Calculated properties

compound  space group  case  measured  method  remark  result
B1 ScP  -  -  volume 18.74 Å³/atom (diffraction)  PET-OMat-S (machine-learned potential)  -  V/N 18.8 Å³/atom
BiSbTe3  -  neutral Te on the Bi site (Te_{Bi}) in a sheet, 20-atom supercell  -  PW91  doubtful  work function Φ 4.68 eV
Ba2HfZrO6  P4/mmm, No. 123  In substitutional on Hf (In_{Hf}), 1 of 4 replaced  -  r2SCAN  doubtful: the moment doesn't fit the electron count, so bands are partly filled on this k-mesh  net spin magnetic moment per cell 0.740 μB; highest spin moment of any atom 0.041 μB
orthorhombic NiGe  -  (100) slab, 5.3 Å thin film  -  PBEsol  -  mean nearest-neighbor separation 2.330 angstrom; slab thickness between the outermost nuclei 4.721 angstrom; shortest interatomic distance d_min 2.296 angstrom